## InAlN2 in P3m1, no. 156, +1% biaxial strain in the (0001) plane
PBE results
remark: doubtful
relative permittivity ε_r (electronic contribution, averaged over directions): 6.409
static refractive index n(0) averaged over directions: 2.532

## WMoS4 in P-6m2, no. 187
r²SCAN+D3(BJ) results
relative permittivity ε_r (electronic contribution, averaged over directions): 11.75

## Al2SbAs in P-4m2, no. 115
PBEsol results
remark: doubtful
relative permittivity ε_r (electronic contribution, averaged over directions): 11.30
static refractive index n(0) averaged over directions: 3.362

## Ba2PCl in R-3m, no. 166, +1.6% uniaxial strain along [11-20]
PBE+D3(BJ) results
remark: doubtful
relative permittivity ε_r (electronic contribution, averaged over directions): 5.674
static refractive index n(0) averaged over directions: 2.382

## Ca2AsCl in P3m1, no. 156, +1.5% biaxial strain in the (0001) plane
LDA results
relative permittivity ε_r (electronic contribution, averaged over directions): 5.210

## BaAlSiH in P3m1, no. 156, +1% biaxial strain in the (0001) plane, other dimensions held
PBE results
remark: doubtful
relative permittivity ε_r (electronic contribution, averaged over directions): 14.39
static refractive index n(0) averaged over directions: 3.793

## TiSiC2 in P3m1, no. 156
PBE results
remark: doubtful
relative permittivity ε_r (electronic contribution, averaged over directions): 13.87

## LiCuO in Cmme
PBE results
relative permittivity ε_r (electronic contribution, averaged over directions): 5.197

## Zr2As3PS12 in Pm, +0.75% shear strain between [001] and [010]
PBE results
remark: doubtful
relative permittivity ε_r (electronic contribution, averaged over directions): 7.032
static refractive index n(0) averaged over directions: 2.652

## Mg2Cd2Se3Te in P3m1, no. 156
PBE results
remark: doubtful
relative permittivity ε_r (electronic contribution, averaged over directions): 6.173

## SnGeO4 in Cmmm, no. 65, -2% biaxial strain in the (001) plane
PBEsol results
remark: doubtful
relative permittivity ε_r (electronic contribution, averaged over directions): 4.546

## InAl5As6 in P3m1, +1.2% shear strain between [1-100] and [11-20]
PBEsol results
remark: doubtful
relative permittivity ε_r (electronic contribution, averaged over directions): 10.34
static refractive index n(0) averaged over directions: 3.215

## Cd2SSe in P3m1, no. 156, +3% uniaxial strain along [0001]
PBE results
remark: doubtful
relative permittivity ε_r (electronic contribution, averaged over directions): 7.476

## rock salt sodium iodide
PBEsol results
relative permittivity ε_r (electronic contribution, averaged over directions): 3.471
static refractive index n(0) averaged over directions: 1.863
n_e − n_o: 0.000
experiment: electronic permittivity 3 (rock-salt), refractive index 1.7745 (at 589 nm, 298 K)

## NaSbF6 in Fm-3m, +0.8% uniaxial strain along [110]
PBEsol results
relative permittivity ε_r (electronic contribution, averaged over directions): 1.750
static refractive index n(0) averaged over directions: 1.323

## Mg2PI in R3m, no. 160
PBE+D3(BJ) results
remark: doubtful
relative permittivity ε_r (electronic contribution, averaged over directions): 5.732

## RbBr (rubidium bromide) in Pm-3m, no. 221, +1% biaxial strain in the (001) plane
LDA results
relative permittivity ε_r (electronic contribution, averaged over directions): 3.143
static refractive index n(0) averaged over directions: 1.773
n_e − n_o: -0.003
experiment: unstrained RbBr (Fm-3m): electronic permittivity 2.34, refractive index 1.553 (single crystal, at 589 nm, 298 K)

## Mo2SSe3 in P3m1, -0.75% biaxial strain in the (0001) plane
PBE+D3(BJ) results
remark: doubtful
relative permittivity ε_r (electronic contribution, averaged over directions): 14.05
static refractive index n(0) averaged over directions: 3.748

## B1 cesium chloride, +1% uniaxial strain along [111], other dimensions held
PBEsol results
relative permittivity ε_r (electronic contribution, averaged over directions): 2.486
static refractive index n(0) averaged over directions: 1.577
n_e − n_o: 0.003
experiment: unstrained CsCl (Fm-3m): refractive index 1.534 (at 589 nm, 6-coordinate polymorph); unstrained CsCl (Pm-3m): electronic permittivity 2.6 (square of refractive index)

## A-type yttrium oxide in P-3m1, no. 164
LDA results
relative permittivity ε_r (electronic contribution, averaged over directions): 4.483
experiment: Y2O3 (Ia-3): electronic permittivity 3.7 (square of refractive index)

## pyrargyrite silver thioantimonite, at 2 GPa
PBE results
remark: doubtful
relative permittivity ε_r (electronic contribution, averaged over directions): 10.05
static refractive index n(0) averaged over directions: 3.170
experiment: Ag3SbS3 (pyrargyrite, R3c) at ambient pressure: refractive index 3.1 (at 589 nm)

## GaAl2N3 in P63mc
AM05 results
relative permittivity ε_r (electronic contribution, averaged over directions): 4.898
static refractive index n(0) averaged over directions: 2.213
n_e − n_o: 0.044
experiment: GaAl2N3 (alloy, P63mc): refractive index 2.211 (film, along c, prism coupling at 632.8 nm)

## cubic double perovskite strontium aluminum tantalate
PBE results
relative permittivity ε_r (electronic contribution, averaged over directions): 4.340
lowest Γ-point phonon frequency excluding acoustic modes (imaginary reported as negative): -37.81 cm-1

## NaBr (sodium bromide) in Fm-3m, no. 225, on the lattice of NaCl
PBEsol results
relative permittivity ε_r (electronic contribution, averaged over directions): 3.146
static refractive index n(0) averaged over directions: 1.774
n_e − n_o: 0.000
experiment: unstrained NaBr (B1, Fm-3m): refractive index 1.6412 (at 589 nm); unstrained NaBr (phase not stated): electronic permittivity 2.6 (from n squared)